Crystal & Space group & Case & measured & Functional & Result \\
\hline
Pt3Zn3Sb2 (platinum zinc antimonide) & Pmm2 & at 2 gigapascals & - & GGA-PBEsol & longest Zn bond length in the first coordination shell 3.105 Å; relative volume change -1.684 % \\
HfTi3O8 & C2/m & +0.75% shear strain between [100] and [010] & - & GFN1-xTB (tight binding) & hole eff. mass (directional harmonic avg.) 0.846 m_e; strain energy per atom 0.159 meV atom⁻¹; shear component of the stress tensor 0.703 GPa \\
SrAg4Sb2 (strontium silver antimonide) & R-3m & - & - & revPBE & DOS within ~0.2 eV of EF 0.129 states/eV per atom \\
ordered ZnS0.8Se0.2 & R3m & at 3 gigapascals & - & GGA-PBEsol & hole eff. mass (directional harmonic avg.) 0.391 m_e \\
ordered Sn0.5Si0.5O2 & P21 & - & - & PW91 & effective mass of electrons 0.60 m_e \\
ordered Mg0.25Zn0.75O & Amm2 & under uniaxial strain of -3% in the [010] direction & Mg0.25Zn0.75O (alloy, wurtzite, P63mc): band gap = 3.8 eV (film, 300 K, optical absorption) & HSE06@PBE & calculated VBM–CBM gap 2.95 eV \\
LiTi2Cr6O13 (lithium titanium chromium oxide) & R-3 & - & - & r²SCAN & maximum spin magnetic moment on a single atom 3.040 Bohr magnetons \\
wurtzite Si0.5Ge0.5 & - & - & - & GFN1-xTB (tight binding) & bulk modulus 76 GPa \\